Simulation summary

Q: What does LAK give for NbMoN2 [P3m1]?
A: The calculated bandgap is 0.00 eV.

Q: What does SevenNet-l3i5 (machine-learned potential) give for Hf4C3N [R-3m, No. 166]?
A: The volume per atom is 12.4 Å³/atom.

Q: What does PBE give for RhSn [P6_3/mmc, No. 194]?
A: The volume per atom is 19.6 Å³/atom.
In the lab, RhSn (P213) shows a volume of 16.90 Å³/atom (diffraction).

Task: estimate the MACE-MPA-0 (machine-learned potential) result for Hf3InN4 [Pm-3m].
Answer: bulk modulus B 264 GPa

Q: What does EAM (force field) give for Ni3Al7 [Im-3m, No. 229]?
A: The volume per atom is 16.6 Å³/atom.

Task: estimate the GFN1-xTB (tight binding) result for W2SSe3 [P3m1] (+1.5% biaxial strain in the (0001) plane, other dimensions held).
Answer: elastic strain energy 5.389 meV/atom and mean in-plane stress σ∥ (positive = tensile) 3.041 GPa

Q: What does SevenNet-0 (machine-learned potential) give for IrNi3Si4 [Pm]?
A: The volume per atom is 12.8 Å³/atom.

Task: estimate the LDA result for InSc2AlO6 [R3, No. 146] (+1% biaxial strain parallel to (0001)).
Answer: unit-cell parameter a 5.213 Å, unit-cell parameter c 13.72 Å, density 5.056 g/cm^3, mean nearest-neighbour (NN) spacing 1.966 Å, shortest Sc–neighbor distance in the first coordination shell 2.024 Å and longest Sc bond length in the first coordination shell 2.177 Å

Q: What does LAK give for Sb4Al2N3As3 [P3m1, No. 156]?
A: The calculated bandgap is 0.00 eV.

Task: estimate the GLLB-SC result for Ge9Si7 [P3m1] (+1% biaxial strain in the (10-10) plane).
Answer: calculated Eg (direct) 0.535 eV

Q: What does PBEsol give for Fe4Co3Ni [P4/mmm, No. 123]?
A: The mean density of states in a window of roughly ±0.2 eV centred on EF is 0.952 states/eV per atom, the DOS spin polarization near EF is -68.96 % and the largest on-site spin moment is 2.768 μ_B.

Q: What does PBEsol give for RbInS2 [I4/mcm, No. 140]?
A: The lowest zone-center optical phonon frequency (negative if imaginary) is 62.91 cm⁻¹, the average high-frequency dielectric constant is 4.936, the directionally averaged long-wavelength refractive index is 2.222 and the extraordinary minus ordinary refractive index is 0.307.

Task: estimate the LDA result for Zn5S2Se2Te [I-4m2, No. 119] (ε_[001] = +3%, uniaxial).
Answer: volume per atom 21.7 Å³/atom

Q: What does PBE give for Ta2VN3 [P-6, No. 174] (remark: doubtful: it includes the strain energy of another functional's geometry)?
A: The E_f is -1.09 eV/atom.

Task: estimate the LDA result for RhCoPt2 [C2/m, No. 12] (ε_[001] = +2%, uniaxial).
Answer: mean density of states in a window of roughly ±0.2 eV centred on EF 1.566 states/eV per atom, ⟨vF⟩ 2.822 10⁵ m/s, DOS spin polarization near EF -8.49 % and largest on-site spin moment 1.795 μ_B

Task: estimate the LDA result for K4Cd2CS2 [P4/mmm, No. 123] (remark: doubtful: it includes the strain energy of another functional's geometry).
Answer: E_f -0.09 eV/atom

Task: estimate the PBEsol result for CdSiN2 [Cm, No. 8] (same cell size and shape as MnSiN2).
Answer: directionally averaged hole effective mass (harmonic mean) 0.210 mₑ

Q: What does HSE06@PBE give for Cs2PbCdBr6 [Pmm2, No. 25]?
A: The calculated bandgap is 1.13 eV.

Q: What does PBEsol give for Zr4CN3 [R-3m, No. 166] (ε_biax = +2.4% in the (0001) plane, all other strains zero)?
A: The mean nearest-neighbour (NN) spacing is 2.321 Å, the shortest N–neighbor distance in the first coordination shell is 2.316 Å and the longest N bond length in the first coordination shell is 2.359 Å.

Task: estimate the PBEsol result for lutetium trifluoride [P-3m1, No. 164] (+1.5% shear deformation between [1-100] and [11-20]).
Answer: total (electronic + ionic) dielectric constant 10.7
When unstrained LuF3 (Pnma) is measured, the static permittivity is 9.629 (along b, 295 K, polarized infrared reflectance).

Task: estimate the WC result for Ga3Te2S [P-3m1] (P-3m1 order with 17% unlike pairs) (remark: doubtful: it includes the strain energy of another functional's geometry).
Answer: E_f -0.29 eV/atom

Task: estimate the PBE result for a sheet of VWS2Se2 (remark: doubtful).
Answer: work function Φ 5.74 eV

Task: estimate the PBE result for strontium tin oxide [P6_3mc, No. 186].
Answer: volume per atom 17.7 Å³/atom
When SrSnO3 (Pnma) is measured, the volume is 13.13 Å³/atom (diffraction).

Task: estimate the r2SCAN+D3(BJ) result for LiGa2 [Fm-3m].
Answer: lowest zone-center optical phonon frequency (negative if imaginary) 116.2 cm⁻¹

Q: What does r²SCAN give for defect pyrochlore silver tantalate (+1.2% biaxial strain parallel to (110))?
A: The calculated Eg (direct) is 1.884 eV.

Task: estimate the r2SCAN+rVV10 result for TiIrAl2 [I4/mmm, No. 139].
Answer: calculated bandgap 0.00 eV

Q: What does HSE06@PBE give for HfSiC2 [P3m1, No. 156] (ε_biax = +3% in the (0001) plane, all other strains zero)?
A: The calculated Eg (direct) is 1.739 eV.

Q: What does PBE give for Cu2NiSn [F-43m, No. 216]?
A: The unit-cell parameter a is 6.073 Å, the density is 9.032 g/cm^3 and the mean nearest-neighbour (NN) spacing is 2.630 Å.

Task: estimate the PW91 result for delafossite CuInO2 [R-3m].
Answer: calculated Eg (direct) 0.493 eV

Task: estimate the r²SCAN result for AlBSb2 [R3m, No. 160].
Answer: mean density of states in a window of roughly ±0.2 eV centred on EF 0.019 states/eV per atom

Task: estimate the LDA result for a free-standing 2D crystal of molybdenum(IV) sulfide (uniaxially strained in-plane by +1.6%, normal to a shortest lattice vector, remaining dimensions unchanged).
Answer: electron affinity 4.28 eV

Q: What does PBE give for CdHgS2 [P3m1, No. 156]?
A: The calculated Eg (direct) is 0.182 eV.